First-principles data

- magnesite (MgCO3): r²SCAN elastic shear modulus 72 GPa, Young's modulus E 179 GPa [measured: shear modulus 68 GPa (Voigt-Reuss-Hill average of ultrasonic constants), Young's modulus 169.7 GPa (magnesite)]